| Compound | Space group | Case | Method | Remark | Result | measured |
|---|---|---|---|---|---|---|
| (10-10)-oriented ε-TaN surface | P-62m | d_slab = 16.3 Å | r2SCAN+SOC | - | average DOS within approximately ±0.2 eV of the Fermi level 0.226 states/eV per atom | - |
| (001)-oriented Nb surface | Im-3m | d_slab = 11.4 Å | PBEsol | - | specific surface energy 2.67 J/m2 | Nb (Im-3m): mean surface energy = 2.1 J/m² (high temperature, near melting point) |
| ordered CdSe0.5Te0.5 | P3m1 | - | PBEsol | - | average volume per atom 31.2 Å3/atom | - |
| (010)-oriented AlGa3As2P2 surface | Cm | d_slab = 5.9 Å | r²SCAN | - | specific surface energy 0.89 J/m2 | - |
| WTa3HfC5 | Cm | - | PBE | - | average DOS within approximately ±0.4 eV of the Fermi level 0.324 states/eV per atom | - |
| stishovite (SiO2) | P42/mnm | (110) surface, d_slab = 8.9 Å | PBE+D3(BJ) | - | computed Eg (direct) 3.430 eV | bulk SiO2 (P42/mnm): optical gap = 8.75 eV (single crystal, 290 K, optical absorption threshold) |
| (11-20)-oriented WZ InP surface | - | d_slab = 14.7 Å | PBE | - | specific surface energy 0.52 J/m2 | InP (F-43m): surface energy = 0.86 J/m² (single crystal, (110) face, indentation bend fracture) |
| (100)-oriented VTiO4 surface | Cmmm | d_slab = 12.9 Å | r²SCAN | doubtful: it includes the strain energy of another functional's geometry | specific surface energy 0.31 J/m2 | - |
| WAl12 | Im-3 | neutral Al interstitial, 26-atom cell | PBE | - | average DOS within approximately ±0.4 eV of the Fermi level 0.302 states/eV per atom | - |
| Ta2TiC3 | I4/mmm | - | PBEsol | - | average DOS within approximately ±0.2 eV of the Fermi level 0.309 states/eV per atom | - |
| (11-20)-oriented RhF3 surface | R-3c | d_slab = 4.9 Å | PBEsol | - | specific surface energy 1.14 J/m2 | - |
| SnHfN2Cl2 | - | 2D sheet | PBEsol | - | heat of formation -1.08 eV/atom | - |
| NiPO3 | C2/m | neutral O monovacancy (V_{O}) (site 2 of 2), 30 atoms per supercell, pure elements as reference | LDA | not the ground state; doubtful: it includes the strain energy of another functional's geometry | defect formation energy 2.32 eV | - |
| TaSiC2 | P3m1 | Sc substituting for Ta (site 1 of 4), 1 in 12 | MACE-MPA-0 (machine-learned potential) | - | substitution energy -0.49 eV | - |
| LiGaS2 | Pna21 | - | PBEsol | - | average volume per atom 20.2 Å3/atom | volume = 19.90 Å³/atom (diffraction) |
| B4 ZnO | - | N-for-O substitution (N_{O}), 1 out of 18 | SevenNet-0 (machine-learned potential) | - | substitution energy 4.22 eV | - |